RhAuZn2 (space group P4/mmm); r2SCAN meta-GGA; E$_{f}$: -0.38 eV/atom
BaNiS2 (space group Cmcm); r2SCAN+rVV10; E$_{f}$: -1.44 eV/atom
Zr$_{3}$C$_{2}$ (space group No. 15); r2SCAN meta-GGA; E$_{f}$: -0.88 eV/atom
Hg$_{2}$Cd (space group No. 139); r2SCAN meta-GGA; E$_{f}$: 0.01 eV/atom
ScTi2N3 (space group Immm); r2SCAN meta-GGA; E$_{f}$: -2.01 eV/atom
double perovskite Ba$_{2}$MgWO$_{6}$ (space group No. 225); r2SCAN meta-GGA; E$_{f}$: -3.01 eV/atom
ZnBeSi$_{2}$O$_{6}$ (space group No. 21); r2SCAN meta-GGA; E$_{f}$: -2.72 eV/atom
Ba6Pd2Si (space group P-62m); GGA-PBEsol; E$_{f}$: -0.31 eV/atom
Ti$_{5}$ON$_{4}$ (space group No. 166); r2SCAN meta-GGA; E$_{f}$: -2.09 eV/atom
Mg$_{2}$VN$_{3}$ (space group No. 9); r2SCAN meta-GGA; E$_{f}$: -1.12 eV/atom
collapsed tetragonal CaFe$_{2}$As$_{2}$ (space group No. 139); GGA-PBEsol; E$_{f}$: -0.59 eV/atom
LaSb$_{2}$ (space group No. 63); r2SCAN meta-GGA; E$_{f}$: -1.00 eV/atom [measured: LaSb2 (Cmce): formation enthalpy = -276 kJ/mol, or -0.954 eV/atom (300 K, direct-reaction isoperibol calorimetry)]
Ir$_{2}$Ga$_{2}$Ge (space group No. 60); r2SCAN+rVV10; E$_{f}$: -0.45 eV/atom
Re$_{3}$SnAs$_{6}$ (space group No. 139); r2SCAN+rVV10; E$_{f}$: -0.10 eV/atom
CaMgPb (space group P4/nmm); GGA-PBE; E$_{f}$: -0.43 eV/atom
NaRuHgAs (space group No. 129); GGA-PBEsol; E$_{f}$: -0.27 eV/atom
LuAlO3 (space group Pnma); r2SCAN meta-GGA; E$_{f}$: -3.61 eV/atom
Ra$_{2}$SrI$_{6}$ (space group No. 71); r2SCAN meta-GGA; E$_{f}$: -2.00 eV/atom
BaTl (space group Pm-3m); r2SCAN meta-GGA; E$_{f}$: -0.53 eV/atom
Ba2AcAu3Si3 (space group P-6m2); r2SCAN+rVV10; E$_{f}$: -0.74 eV/atom
La3Pt2 (space group R-3); r2SCAN meta-GGA; E$_{f}$: -1.05 eV/atom
MgZnGa (space group No. 186); GGA-PBEsol; E$_{f}$: -0.11 eV/atom
Na$_{2}$BaCu$_{3}$P$_{3}$ (space group No. 187); r2SCAN+rVV10; E$_{f}$: -0.50 eV/atom
Rb$_{2}$HfSe$_{3}$ (space group No. 12); r2SCAN+rVV10; E$_{f}$: -1.49 eV/atom
RaPdF$_{6}$ (space group No. 148); r2SCAN meta-GGA; E$_{f}$: -2.60 eV/atom
VReO6 (space group C2); r2SCAN+rVV10; E$_{f}$: -1.94 eV/atom
Y3Os2Ge3 (space group Cmcm); r2SCAN meta-GGA; E$_{f}$: -0.72 eV/atom
ordered In$_{0.5}$Al$_{0.5}$P (space group No. 26); r2SCAN meta-GGA; E$_{f}$: -0.55 eV/atom
CsBaInI4 (space group P212121); r2SCAN meta-GGA; E$_{f}$: -1.55 eV/atom
CsRbAuF (space group Cmcm); r2SCAN+rVV10; E$_{f}$: -1.57 eV/atom
BaSrPt (space group Pnma), no spin; r2SCAN meta-GGA; E$_{f}$: -0.69 eV/atom
LiZnP (space group No. 129); r2SCAN meta-GGA; E$_{f}$: -0.56 eV/atom